TlAlMo2O8 (thallium aluminum molybdate) in P-3m1, trigonal, neutral oxygen monovacancy (V_O) (2-fold site), 36-site supercell by evGW0@r2SCAN (remark: doubtful) → calculated maximum gap around the Fermi energy 4.149 eV
hexagonal InGaO3, bismuth on the indium site (Bi_In), substitution level 1/6 by RS-DDH → calculated maximum gap around the Fermi energy 3.073 eV, calculated energy gap between occupied and unoccupied states 3.073 eV; vs lab value: undoped InGaO3 (β-Ga2O3 type, C2/m): band gap = 3.3 eV (approximate)
Bi5SbTe9 in P3m1, neutral Sb interstitial, 45-atom cell by HSE06+D3(BJ) → calculated maximum gap around the Fermi energy 0.481 eV, calculated energy gap between occupied and unoccupied states 0.000 eV
RbTlS2O8 in R32, rhombohedral by HSE06 → calculated maximum gap around the Fermi energy 4.116 eV, calculated energy gap between occupied and unoccupied states 3.896 eV
AgHg2GaSe4 in I-42m, neutral Ga interstitial, 32-atom cell by HSE06 → calculated maximum gap around the Fermi energy 0.653 eV, calculated energy gap between occupied and unoccupied states 0.000 eV
BaMgBiF in P4/nmm, tetragonal, sulfur on the fluorine site (S_F), substitution level 1/8 by PBEsol → calculated maximum gap around the Fermi energy 0.961 eV, calculated energy gap between occupied and unoccupied states 0.000 eV; vs lab value: undoped BaMgBiF (LaOAgS-type (1111) tetragonal, P4/nmm): band gap = 0.9 eV (powder, diffuse reflectance)
Tl2CdSnCl6 in R3, rhombohedral, bismuth on the tin site (Bi_Sn), substitution level 1/4 by HSE06 (remark: doubtful: a missing or small moment may come from starting with too little spin, or none) → calculated maximum gap around the Fermi energy 2.658 eV, calculated energy gap between occupied and unoccupied states 0.000 eV
tetragonal zircon bismuth vanadium tetraoxide in I41/amd, tetragonal, cobalt on the bismuth site (Co_Bi), substitution level 1/8 by RS-DDH → calculated maximum gap around the Fermi energy 2.583 eV, calculated energy gap between occupied and unoccupied states 2.583 eV, M_tot per cell 4 μB, highest spin magnetic moment among all atomic sites 3.131 μB
KInW2O8 (potassium indium double tungstate) in P-3m1, trigonal, neutral hydrogen interstitial (H_i), 36-site supercell by DD-r2SCANH (remark: doubtful) → calculated maximum gap around the Fermi energy 4.578 eV
Hg2WO4 (mercury(I) tungstate) in C2/c, monoclinic by HSE06 → calculated maximum gap around the Fermi energy 2.716 eV, calculated energy gap between occupied and unoccupied states 2.716 eV
ilmenite magnesium titanium trioxide, zinc on the titanium site (Zn_Ti), substitution level 1/8 by HSE12s → calculated maximum gap around the Fermi energy 3.569 eV, calculated energy gap between occupied and unoccupied states 1.670 eV, M_tot per cell 2 μB, highest spin magnetic moment among all atomic sites 0.449 μB; vs lab value: undoped MgTiO3 (R-3): band gap = 3.7 eV (298 K)
Na2B2Se7 in P-1, triclinic, neutral boron monovacancy (V_B), 44-site supercell by LDA (remark: doubtful) → calculated maximum gap around the Fermi energy 0.671 eV
GaI2 (digallium tetraiodide) in C2, monoclinic, neutral iodine monovacancy (V_I) (site 2 of 2), 48-site supercell by DD-RSH-CAM → calculated maximum gap around the Fermi energy 2.343 eV, calculated energy gap between occupied and unoccupied states 2.343 eV, M_tot per cell 1 μB, highest spin magnetic moment among all atomic sites 0.308 μB
RbC3O3 (dirubidium rhodizonate) in C2/m, monoclinic, neutral rubidium monovacancy (V_Rb), 28-site supercell by DSH (remark: doubtful) → calculated maximum gap around the Fermi energy 1.928 eV
Cs4Re6Se13 in C2/c, monoclinic by LDA → calculated maximum gap around the Fermi energy 0.966 eV, calculated energy gap between occupied and unoccupied states 0.966 eV
cotunnite-type MnF2 in Pnma, neutral F vacancy (3-fold site), 24-atom cell by RS-DDH (remark: not the ground state) → calculated maximum gap around the Fermi energy 3.146 eV, calculated energy gap between occupied and unoccupied states 2.026 eV, M_tot per cell 39 μB, highest spin magnetic moment among all atomic sites 4.517 μB; vs lab value: undoped MnF2 (phase not stated): band gap = 9.9 eV (polymorph uncertain)
scheelite-type barium molybdate(VI) in I41/a, tetragonal, silver on the molybdenum site (Ag_Mo), substitution level 1/4 by HSE06 → calculated maximum gap around the Fermi energy 1.609 eV, calculated energy gap between occupied and unoccupied states 1.609 eV, M_tot per cell 3 μB, highest spin magnetic moment among all atomic sites 0.807 μB; vs lab value: undoped BaMoO4 (scheelite, I41/a): optical gap = 4.47 eV (powder, ball-milled 30 min at 850 rpm, crystallite size 27 nm, UV-Vis absorption)
InGa7P6Sb2 in Pm, monoclinic by HSE06 → calculated maximum gap around the Fermi energy 1.119 eV, calculated energy gap between occupied and unoccupied states 1.119 eV
Hf3TiS5Se3, neutral selenium monovacancy (V_Se) (site 3 of 3) in a sheet, 36-site supercell by PBEsol (remark: doubtful: the moment doesn't fit the electron count, so bands are partly filled on this k-mesh) → calculated maximum gap around the Fermi energy 0.588 eV, calculated energy gap between occupied and unoccupied states 0.000 eV
Ba2RuO2Se2 in C2/m, monoclinic, arsenic on the selenium site (As_Se), 25% As doping by AM05 (remark: doubtful: the cells may differ in a second way, such as a distortion that only some of them made, so their differences needn't come from the stated change) → calculated maximum gap around the Fermi energy 0.289 eV, calculated energy gap between occupied and unoccupied states 0.289 eV
Hg2Mo2O7 in P-1, triclinic by r²SCAN → calculated maximum gap around the Fermi energy 2.424 eV, calculated energy gap between occupied and unoccupied states 2.424 eV
Sn2Ge6Se7Te in Pm, monoclinic, neutral germanium-on-tin antisite defect (Ge_Sn) (site 1 of 2), 32-site supercell by rev-vdW-DF2 → calculated maximum gap around the Fermi energy 0.807 eV, calculated energy gap between occupied and unoccupied states 0.807 eV
Mg2Cd3ZnTe6 in Cm, monoclinic, neutral zinc-on-magnesium antisite defect (Zn_Mg) (site 2 of 2), 36-site supercell by optB86b-vdW → calculated maximum gap around the Fermi energy 1.015 eV, calculated energy gap between occupied and unoccupied states 1.015 eV
Ta2O5 (ditantalum pentoxide) in Cmmm, orthorhombic, tellurium on the tantalum site (Te_Ta), 12.5% Te doping by vdW-DF2 → calculated maximum gap around the Fermi energy 0.799 eV, calculated energy gap between occupied and unoccupied states 0.000 eV; vs lab value: undoped Ta2O5 (orthorhombic): band gap = 4.1 eV